First-principles data

According to vdW-DF3-opt2, β-Mg₂Si has a formation energy per atom of -0.17 eV atom⁻¹. Experiment gives it a formation enthalpy of -67 kJ/mol. According to r2SCANh, orthorhombic CuGeO3 [Pmma] has a computed electronic band gap of 3.35 eV. Measurements on it find a band gap of 3.5 eV (orthorhombic chain germanate, optical absorption). According to vdW-DF2, RuIn3 [P42/mnm] has a longitudinal sound velocity of 3.78 km s⁻¹, a shear-wave speed of 2.16 km s⁻¹ and a θ_D of 241 K. Measurements on it find a Debye temperature of 258 K (single crystal, calorimetric, specific heat). At the QSGW with the vertex level, rhombohedral F₃Ga [R3̄c] (at the r2SCAN geometry) shows a computed electronic band gap of 11.69 eV. Experimentally, it has a band gap of 9.8 eV. At the OFR2 level, rock-salt MgS shows a formation energy per atom of -1.53 eV atom⁻¹. Experimentally, it has a formation enthalpy of -347 kJ/mol (298 K). At the HSE06+D3 level, rock-salt OSr shows an elastic stiffness coefficient c33 of 205 GPa, an elastic stiffness coefficient c44 of 56.7 GPa and an elastic stiffness coefficient c66 of 56.7 GPa. In experiments on it, the C44 is 59 GPa (rock salt, single crystal). According to SCAN, hexagonal AlO₃Y [P6₃/mmc] has a lattice parameter along the a axis of 3.448 Å and a length of lattice vector c of 11.357 Å. When it is measured, a = 3.678, c = 10.52 Å (hexagonal). According to evGW0, Ba3InS4Cl [I4/mcm] (on the r2SCAN+rVV10 structure) has a computed direct gap E_g^dir of 4.88 eV. According to revPBE, hexagonal Ni₅Pr [P6/mmm] has a formation energy per atom of -0.25 eV atom⁻¹. As measured, Ni5Pr (P6/mmm) has a formation enthalpy of -160.6 kJ/mol (CaCu5 type). At the HSE06+D3 level, matlockite-type BrFPb shows a volume per atom of 21.6 Å³/atom. Measurements on it find a volume of 22.10 Å³/atom (diffraction). At the RPBE level, cubic Laves phase LaRu₂ shows a m_spin(La) of 0.00 μ_B and a m_spin(Ru) of 0.00 μ_B. At the revTPSS level, orthorhombic CsHO [Cmc2₁] shows a formation energy per atom of -1.22 eV atom⁻¹. Experimentally, CsHO (Cmcm) has a formation enthalpy of -417.2 kJ/mol (298 K). At the r2SCAN0 level, K2Mo3O10 [C2/c] shows an ion-clamped dielectric constant of 2.92. According to r2SCAN0, orthorhombic B₂Bi₂O₇Zn [Pba2] has an incompressibility of 106 GPa. At the DFT-LDA level, AgIO3 [Pca21] shows a formation energy per atom of -0.50 eV atom⁻¹. When it is measured, the formation enthalpy is -171.21 kJ/mol, or -0.35489 eV/atom. At the revPBE+D3 level, AlGdO₃ perovskite shows an incompressibility of 190 GPa. Measurements on AlGdO3 (Pnma) find a bulk modulus of 203 GPa (perovskite, isotropic aggregate). At the BEEF-vdW level, zinc-blende HgTe shows a Γ-point TO mode frequency of 89.7 1/cm. Experiment gives it a zone-centre TO phonon of 118 cm⁻¹ (zinc blende, 290 K, neutron scattering). At the AM05 level, half-Heusler PtSnTi shows a volume per atom of 19.4 Å³/atom. When it is measured, the volume is 19.48 Å³/atom (diffraction). At the r2SCAN+rVV10 level, hematite (Fe₂O₃) (remark: in its own antiferromagnetic order) shows a net magnetization of 0.00 Bohr magnetons per atom. In experiments on it, the saturation moment per atom is 0.002 μB (α (hematite), in a saturating field, along perpendicular to [111], weak ferromagnetic moment of canted antiferromagnet). According to RPBE, wurtzite-derived BeN₂Si has an elastic stiffness coefficient c33 of 484 GPa, an elastic stiffness coefficient c44 of 151 GPa and an elastic stiffness coefficient c66 of 176 GPa. At the optB86b-vdW level, AuBe5-type Ni₅Zr [F4̄3m] shows a volume per atom of 12.3 Å³/atom. According to B3LYP, alpha-CoI₂ (remark: it relaxed far from the starting structure) has a computed electronic band gap of 2.85 eV. At the r2SCAN+rVV10 level, monoclinic Ga₂S₃ shows a highest zone-centre mode frequency (LO/TO splitting included) of 434 1/cm. Experiment gives Ga2S3 (γ, F-43m) a zone-centre LO phonon of 10.8 THz (298 K, infrared reflectivity). At the revTPSS level, orthorhombic Bi₂PbS₄ [Pnma] shows an elastic stiffness coefficient c33 of 83.9 GPa, an elastic stiffness coefficient c44 of 38.2 GPa and an elastic stiffness coefficient c66 of 27.1 GPa.